Simulation summary

## intermetallic RhCuAl₄ (space group I422), +2% axial strain in the [110] direction
AM05 results
density of states within about 0.2 eV of the Fermi energy: 0.376 states/eV per atom
strain energy: 2.498 meV per atom
uniaxial stress σ (positive in tension): 2.862 GPa

## MgHfO3 (space group P4mm)
PBE+D3(BJ) results
calculated minimum direct band gap: 2.445 eV

## germanium carbide, 2D sheet, uniaxial strain of +0.8% parallel to the shortest primitive vector
DFT-PBEsol results
E_vac − E_CBM: 2.85 eV

## MnSe (space group R-3m), +1% biaxial strain in the (11-20) plane
DFT-PBEsol results
c-axis lattice parameter: 9.232 Å
calculated density: 5.918 g/cm^3
mean nearest-neighbor separation: 2.651 Å
shortest Mn–neighbor distance in the first coordination shell: 2.651 Å
first-shell Mn bond distance (max.): 2.674 Å
strain perpendicular to the (11-20) plane: -0.758 %
measured: unstrained MnSe (cubic, Fm-3m): density = 5.59 g/cm³ (288 K)

## La₂AgCuSi₂ (lanthanum silver copper silicide) (space group P-6m2)
DFT-PBEsol results
lattice parameter a: 4.244 Å
c-axis lattice parameter: 8.401 Å
calculated density: 6.404 g/cm^3
mean nearest-neighbor separation: 2.694 Å
shortest Si–neighbor distance in the first coordination shell: 2.450 Å
first-shell Si bond distance (max.): 2.450 Å

## Bi₅SbSe₄Te₅ (space group Cm)
SevenNet-l3i5+D3(BJ) (machine-learned potential) results
incompressibility: 34 GPa

## ScY2InO6 (space group R3)
DFT-r2SCAN results
calculated density: 5.420 g/cm^3
mean nearest-neighbor separation: 2.131 Å
lattice parameter a: 5.610 Å
c-axis lattice parameter: 14.62 Å
mean distance d_avg of the 6 nearest atoms from the Y site: 2.294 Å

## Co3Te4 (space group Fd-3m)
PW91 results
calculated E_g: 0.00 eV

## WMoSe₄ (tungsten molybdenum selenide), 2D sheet
DFT-PBEsol results
lattice parameter a: 3.271 Å
lattice parameter b: 5.667 Å
mean nearest-neighbor separation: 2.520 Å
distance between the outermost atomic planes: 3.340 Å

## YZn5 (space group P6/mmm)
DFT-PBEsol results
ρ_0 × λ (∥ c): 12.59 10⁻¹⁶ Ω m²

## yttrium monoaluminate (space group Pnma)
DFT-PBEsol results
calculated E_g: 5.65 eV

## GeBiSbTe4, sheet, +0.75% uniaxial strain along a shortest lattice vector
DFT-r2SCAN results
remark: doubtful
E_vac − E_CBM: 4.29 eV

## MgPbO₂ (magnesium lead oxide) (space group P4mm)
rev-vdW-DF2 results
mean atomic volume: 17.5 Å³ per atom

## RbCuScN₂ (rubidium copper scandium nitride) (space group P-4m2), +3% axial strain in the [100] direction
DFT-PBEsol results
calculated E_g: 0.00 eV

## intermetallic TaCu (space group C2/m)
DFT-PBEsol results
mean atomic volume: 15.0 Å³ per atom

## TiGe₂O₆ (space group C2), -1% biaxial strain parallel to (010)
rigid-ion Morse (force field) results
strain energy: 0.352 meV per atom
average in-plane normal stress (+ tensile, − compressive): -0.319 GPa

## EuAl₂Ge (europium aluminum germanide) (space group Pnma)
PBE+U results
lattice parameter a: 7.335 Å
lattice parameter b: 4.326 Å
c-axis lattice parameter: 11.32 Å
measured: a = 7.294, b = 4.306, c = 11.237 Å (powder X-ray diffraction, on the paper's own axes)

## CoNiO₂ (cobalt nickel oxide) (space group P2/m)
DFT (LDA) results
remark: doubtful
density of states within about 0.4 eV of the Fermi energy: 0.981 states/eV per atom

## Mg₄HfSiO₈ (space group F-43m)
MACE-MPA-0 (machine-learned potential) results
enthalpy of formation: -2.98 eV per atom

## RbKCd₂F₆ (rubidium potassium cadmium fluoride) (space group Fm-3m)
DFT-PBE results
enthalpy of formation: -2.43 eV per atom

## BaSrNb2O6 (space group P4/mmm), -1.5% biaxial strain in the (001) plane
DFT-PBE results
remark: doubtful: it includes the strain energy of another functional's geometry
strain energy: 21.93 meV per atom

## HfPtSSe₃, 2D sheet, biaxially strained in plane by +3%
DFT-PBE results
calculated E_g: 0.80 eV

## InAlAsBi (space group P3m1)
DFT-PBE results
density of states within about 0.2 eV of the Fermi energy: 0.168 states/eV per atom
average band velocity magnitude at E_F: 3.317 10⁵ m/s

## BiIn3SeTe5 (space group Cm)
r²SCAN+D3(BJ)-ATM results
calculated E_g: 0.31 eV